## VFe2Al in Fm-3m, -1.5% uniaxial strain along [001]
PET-OMat-S (machine-learned potential) results
volume: 11.5 Å³ per atom

## CrB-type nickel monoboride
DFT-PBE results
volume: 8.1 Å³ per atom
experiment: volume = 8.02 Å³/atom (diffraction)

## Mo2Ru3 in R-3m, +1% biaxial strain in the (10-10) plane
SevenNet-0 (machine-learned potential) results
volume: 14.8 Å³ per atom

## rock-salt TiC in Fm-3m
CHGNet 0.3.0 (machine-learned potential) results
volume: 10.2 Å³ per atom
experiment: volume = 10.13 Å³/atom (diffraction)

## Pb3GeSn2 in P3m1, at 2 GPa
DFT-r2SCAN results
volume: 34.6 Å³ per atom

## PdIn in Pm-3m, at 5 GPa
rSCAN results
volume: 16.9 Å³ per atom

## NbW2MoSi8 in P2/m, ε_biax = -0.5% in the (010) plane
DFT (LDA) results
volume: 13.4 Å³ per atom

## AgAlSeTe in Cc, ε_biax = -1.2% in the (001) plane
PET-OMAD-S (machine-learned potential) results
volume: 26.7 Å³ per atom

## NaAlSi in P4/nmm, ε_biax = +1% in the (110) plane
PET-OMat-S (machine-learned potential) results
volume: 21.3 Å³ per atom
experiment: unstrained NaAlSi (P4/nmm): volume = 21.03 Å³/atom (diffraction)

## GeSc2SeTe3 in Imm2, uniaxial [010] strain of -3%
PET-OMAD-S+D3(BJ) (machine-learned potential) results
volume: 24.8 Å³ per atom

## β-tin Si in I41/amd, +4.5% uniaxial strain along [110]
DFT-PBEsol results
volume: 15.3 Å³ per atom
experiment: unstrained Si (Fd-3m): volume = 20.02 Å³/atom (diffraction)

## SnSiO4 in C2, ε_biax = +1% in the (010) plane
DFT (LDA) results
volume: 17.5 Å³ per atom

## SnGeSi4 in Imm2
PET-MAD-S 1.6 (machine-learned potential) results
volume: 22.8 Å³ per atom

## TaNbRu5Rh in Pmm2
AM05 results
volume: 14.2 Å³ per atom

## SrHg in Pm-3m
MACE-MPA-0 (machine-learned potential) results
volume: 32.8 Å³ per atom
experiment: volume = 30.93 Å³/atom (diffraction)

## dicobalt silicide in P6_3/mmc, at 8 GPa
DFT-PBEsol results
volume: 10.0 Å³ per atom
experiment: Co2Si (Pnma) at ambient pressure: volume = 10.89 Å³/atom (diffraction)

## vacancy-ordered double perovskite rubidium hexachlorotitanate
DFT-PBEsol results
volume: 26.9 Å³ per atom
experiment: volume = 27.13 Å³/atom (diffraction)

## In2NAs in R3m
DFT-r2SCAN results
volume: 21.5 Å³ per atom

## hcp Ir in P63/mmc
PET-OMat-S (machine-learned potential) results
volume: 14.6 Å³ per atom
experiment: Ir (Fm-3m): volume = 14.15 Å³/atom (diffraction)

## CoAl2 in Cmmm, at 15 GPa
SevenNet-0 (machine-learned potential) results
volume: 11.7 Å³ per atom

## Nb3Mo3PtAl in R3
SevenNet-l3i5 (machine-learned potential) results
volume: 16.6 Å³ per atom

## Co2AgPd2Si5 in P4mm
DFT-PBEsol results
volume: 13.0 Å³ per atom

## theta-Al2O3 in C2/m
DFT-PBE results
volume: 9.6 Å³ per atom
experiment: volume = 9.37 Å³/atom (diffraction)

## AlBN2 in P3m1
MACE-MPA-0 (machine-learned potential) results
volume: 8.3 Å³ per atom